Computed values

| Crystal | Symmetry | System | Functional | Remark | top zone-centre optical mode [cm⁻¹] | observed |
|---|---|---|---|---|---|---|
| NaCl-type BaS | - | - | GGA-PBEsol | without LO-TO splitting | 147 | highest zone-centre phonon 150 cm⁻¹ (infrared reflection TO mode) |
| alpha-PbO2 | Pbcn, orthorhombic | - | PET-OMAD-S+D3(BJ) (machine-learned potential) | without LO-TO splitting | 601 | PbO2 (P42/mnm): highest zone-centre phonon 653 cm⁻¹ (Raman) |
| ordered Hg0.5Zn0.5Se | P3m1, trigonal | - | GGA-PBE | without LO-TO splitting | 196 | - |
| ZnSnO3 | R3m | +2.4% biaxial strain in the (0001) plane, other dimensions held | PET-MAD-S 1.6+D3(BJ) (machine-learned potential) | without LO-TO splitting | 565 | - |